Calculated properties

r²SCAN+rVV10 run on Ca2ZrGeO6 in Amm2 finished: effective mass of electrons = 0.44 m₀
DFT-LDA run on TaW in R-3m finished: formation enthalpy = 0.34 eV/atom
rev-vdW-DF2 run on W2SSeTe2 in P3m1, -3% biaxial strain in the (0001) plane (remark: without LO-TO splitting) finished: highest optical phonon frequency at Γ = 395 1/cm
r²SCAN+D3(BJ) run on YPaO4 in I41/amd finished: mh* (harmonic average over directions) = 1.116 m₀
DFT-LDA run on RbNaO8Br2 in R3m finished: calculated minimum direct energy gap = 1.820 eV
DFT (PBEsol) run on SrAgSeBr in P4/nmm finished: atomic volume = 25.1 Å^3/atom
DFT (PBE) run on fct FePt, biaxial ε∥ = -1%, (001) plane finished: net magnetization = 1.63 Bohr magnetons per atom [expt.: unstrained FePt (P4/mmm): net moment 1.7 μB/atom]
TPSS run on GeSi2 in C2/m, +3.6% uniaxial strain along [100], other dimensions held finished: E_strained − E_unstrained = 14.33 meV per atom, σ_uniaxial (tensile > 0) = 5.837 GPa
PET-OMat-S (machine-learned potential) run on LaPd2P2 in I4/mmm, under biaxial strain of +3.6% in the (001) plane, other dimensions fixed finished: E_strained − E_unstrained = 31.85 meV per atom, average in-plane stress (σxx + σyy)/2 (tensile > 0) = 7.383 GPa
MACE-MPA-0 (machine-learned potential) run on YSc2Al2N5 in R-3m (remark: without LO-TO splitting) finished: highest optical phonon frequency at Γ = 668 1/cm
DFT (PBE) run on Cr3Si-type V3Pt (remark: doubtful: it includes the strain energy of another functional's geometry) finished: formation enthalpy = -0.40 eV/atom
optB88-vdW run on ordered Sc0.5In0.5N in C2/m (remark: doubtful: it includes the strain energy of another functional's geometry) finished: formation enthalpy = -0.96 eV/atom
PET-OMat-S+D3(BJ) (machine-learned potential) run on NaNdS2 in R-3m, +1% biaxial strain in the (0001) plane finished: E_strained − E_unstrained = 1.565 meV per atom, average in-plane stress (σxx + σyy)/2 (tensile > 0) = 1.059 GPa
DFT (PBE) run on β-FeB in Pnma, under biaxial strain of +2% in the (001) plane, other dimensions fixed finished: net magnetization = 0.61 Bohr magnetons per atom [expt.: unstrained FeB (FeB type, Pnma): saturation moment per atom 0.56 μB (bulk magnetic measurements)]
DFT-LDA run on ordered CrSe0.5Te0.5 in Pmn21, uniaxial strain ε = +0.8% along [100] finished: net magnetization = 0.00 Bohr magnetons per atom
DFT (PBEsol) run on SnNiPF in P4/mmm finished: polycrystalline longitudinal sound velocity = 4.574 km s⁻¹, shear sound speed (polycrystalline) = 2.199 km s⁻¹, θD^el = 289.5 K